Simulation summary

Within DFT (r2SCAN), hexagonal CaCo₅ (space group P6/mmm) (remark: doubtful: the cells may be in different spin or electronic states, so their differences needn't come from the stated change) is found to have a density of states within about 0.2 eV of the Fermi level of 1.011 states/eV per atom, a spin polarisation near the Fermi level of -80.02 % and a largest spin moment on one atom of 1.838 μB. tetragonal Sc₂FeAl₄Si₂ (space group I4/mmm) was studied in revTPSS, where its energy of formation equals -0.52 eV per atom. InAlS3 (space group P63/mmc) (+2% biaxial strain in the (10-10) plane) was studied in DFT (LDA) (remark: doubtful), where its hole mass (harmonic mean over directions) equals 0.932 m_e. cubic WO₂ (space group Fm3̄m) was studied in r2SCAN+rVV10, where its mean Fermi velocity equals 1.997 10⁵ m/s. Within TPSS, trigonal CsPO₂ (space group P3₁21) is found to have an energy of formation of -1.84 eV per atom. Within DFT-PBEsol, trigonal Ce₂AgAuSn₂ (space group P3m1) (lattice fixed to that of Ce₂AgAuGe₂) is found to have a mean distance to the nearest neighbour of 2.751 Å and a mean distance from the Sn site to its 3 nearest neighbours of 2.640 Å. trigonal LuHBrI (space group P3m1) was studied in HSE06+D3, where its energy relative to the P-3m1 order with 10% unlike pairs equals 0.056 meV/atom. Sr2Ti2As2OF2 (space group I4/mmm) was studied in r2SCAN+rVV10, where its energy of formation equals -2.67 eV per atom. Within BLYP+U, a 2D sheet of PuI₃ is found to have an electron affinity of 3.81 eV. Within DFT (r2SCAN), a 2D sheet of CdCl₂ is found to have a lattice constant a of 3.857 Å, a mean distance to the nearest neighbour of 2.652 Å and a height between the outermost atoms of 2.880 Å. Within r2SCAN+SOC, tetragonal Hf₄Ru₅Li (space group P4/mmm) (lattice fixed to that of Hf₄Ru₅Zn) (remark: doubtful: the average over energy may be far from the value at the Fermi level itself, and can even change the other way) is found to have a density of states within about 0.2 eV of the Fermi level of 0.600 states/eV per atom. Within rVV10+SOC, triclinic C₃₂H₂₂CuN₈O₄S₄ (space group P1) (at 2 GPa) is found to have a calculated band gap of 0.23 eV. orthorhombic ordered Cd₀.₅Zn₀.₅Se₀.₈₇₅Te₀.₁₂₅ (space group Pmm2) (shear strain of +3% between the [001] and [100] directions) was studied in PBEsol+D3, where its mean electron mass equals 0.07 electron masses. Within r2SCAN+D3(BJ), C6H8Te4 (space group P1) (at 4 GPa) is found to have a mean electron mass of 0.74 electron masses. Mo3Ru3Ga2 (space group R3m) was studied in DFT-PBEsol, where its volume equals 14.2 Å³ per atom. AgCuHgGeS4 (space group I-4) (-1% uniaxial strain along [100]) was studied in DFT (r2SCAN), where its volume equals 21.4 Å³ per atom. tetragonal CS₂ (space group P4₂/mnm) (at 1.5 GPa) was studied in HISS, where its calculated smallest direct gap equals 3.771 eV. Within rev-vdW-DF2, 4H-SnS₂ (at 8 GPa) is found to have an onset of strong absorption (10 per μm) of 1.996 eV, a reflectance at 589 nm of 40.32 %, a refractive index at 589 nm of 4.355, an extinction coefficient at 589 nm of 0.717, a refractive index at 193 nm of 1.886 and an extinction coefficient at 193 nm of 2.701. Measurements on SnS2 (P-3m1) at ambient pressure find a refractive index of 2.16 (along c). Within WC, cubic TiCo (space group Pm3̄m) (under uniaxial strain of -3.6% in the [111] direction, other dimensions fixed) is found to have a calculated band gap of 0.00 eV. In experiments on unstrained TiCo (Pm-3m), the band gap is 0 eV (a metal, no gap). CaV2O6 (space group C2/m) (+2.4% biaxial strain in the (001) plane) was studied in DFT-PBEsol, where its volume equals 15.0 Å³ per atom. Within TASK, orthorhombic Na₂PdF₃Cl (space group Amm2) is found to have a mean electron mass of 1.38 electron masses. Bi-IV (space group Cmce) (under uniaxial strain of +4.5% in the [001] direction, other dimensions fixed) was studied in hybrid DFT (HSE06) (remark: doubtful), where its density of states within about 0.2 eV of the Fermi level equals 0.504 states/eV per atom and its energy relative to the unstrained cell equals 16.01 meV/atom. tetragonal Fe₄CoPd₂Ni (space group P4/mmm) was studied in PBEsol+SOC, where its net moment equals 1.69 μB per atom. C2H4N2O2 (space group P21/c) (at 3 GPa) was studied in rVV10, where its volume equals 7.9 Å³ per atom. In experiments on C2H4N2O2 (P21/c) at ambient pressure, the volume is 8.97 Å³/atom (100 K, diffraction). cubic HfFe₅ (space group F4̄3m) (ε_biax = -2% in the (001) plane) was studied in PET-OMat-S (machine-learned potential), where its energy relative to the unstrained cell equals 8.125 meV/atom and its mean in-plane stress, positive in tension equals -5.145 GPa. Within MACE-MPA-0 (machine-learned potential), orthorhombic Ti₄WCo (space group Cmmm) is found to have an energy of formation of -0.10 eV per atom. triclinic CuS₂C₂O₆F₆ (space group P1̄) (uniaxial strain ε = -0.5% along [010]) was studied in r2SCAN+D3(BJ), where its lattice constant a equals 4.727 Å, its lattice constant b equals 4.847 Å, its lattice constant c equals 10.53 Å, its density equals 2.894 g/cm³, its mean distance to the nearest neighbour equals 1.427 Å and its shortest distance from S to its first shell of neighbours equals 1.433 Å. When CuS2C2O6F6 (P-1) is measured, a = 4.99 Å (synchrotron X-ray powder diffraction, on the paper's own axes). tetragonal LiZn₂ScO₄ (space group I4̄) was studied in DFT-PBEsol, where its volume equals 11.9 Å³ per atom. orthorhombic CaLaIrNi (space group Amm2) was studied in hybrid DFT (HSE06), where its calculated band gap equals 0.00 eV. rhombohedral Fe₆InSi (space group R3̄m) was studied in PET-OMat-S (machine-learned potential) (remark: without LO-TO splitting), where its top optical phonon equals 371 cm⁻¹. monoclinic BaAg₂GeSe₃S (space group Cm) (ε_biax = -1.5% in the (010) plane) was studied in DFT (r2SCAN), where its longest distance from Ag to its first shell of neighbours equals 2.757 Å and its strain normal to the (010) plane equals 1.258 %. monoclinic Ga₂Al₂NAs₃ (space group Cm) (lattice fixed to that of Ga₂Al₂NP₃) was studied in r2SCAN+SOC (remark: doubtful: the gap is so narrow that the bands may be crossed or inverted), where its calculated band gap equals 0.07 eV.